formula	symmetry	case	theory	remark	volume [Å³/atom]	observed
hexagonal HfSe2	P6_3mc	-	rVV10	-	26.2	-
tetragonal Ru2Ni2GeSi	P4mm	-	PET-OMat-S (machine-learned potential)	-	12.9	-
2H-BaNiO3	P63/mmc	-2% uniaxial strain along [0001]	r²SCAN+rVV10	-	12.8	unstrained BaNiO3 (P63/mmc): volume = 13.20 Å³/atom (diffraction)
orthorhombic Sc3InBN5	Imm2	-	r2SCAN	-	11.4	-
In3GaTeS3	Pm	-	LDA	doubtful: it relaxed to a cell whose proportions differ from the given one's by over 8%	23.6	-
tetragonal Zn4SSe2Te	P4/mmm	-	BEEF-vdW	-	20.7	-
tetragonal Rb2KTeH	P4/mmm	+2% uniaxial deformation along [100]	PBEsol	-	33.0	-
rhombohedral ScFeO3	R-3c	-	r2SCAN	-	10.7	-
trigonal GePb2Te3	P-3m1	P = 6 GPa	vdW-DF3-opt1	-	28.2	-
trigonal AlSnO3	P-31m	-	LDA	-	13.3	-
tetragonal TiCuAl2	I-4m2	-	HSEsol	-	14.5	-
hexagonal LiAuC2	P-6m2	-	PBEsol	-	15.8	-
Y3InO	Pm-3m	-	MACE-MPA-0 (machine-learned potential)	-	22.4	-
orthorhombic TiRuAl4	Amm2	-	SevenNet-l3i5 (machine-learned potential)	-	15.1	-
monoclinic In3AlPAs3	Cm	-	vdW-DF	-	28.8	-
tetragonal CaAg2S2	I4_1/amd	-	PET-OMAD-S (machine-learned potential)	-	20.6	-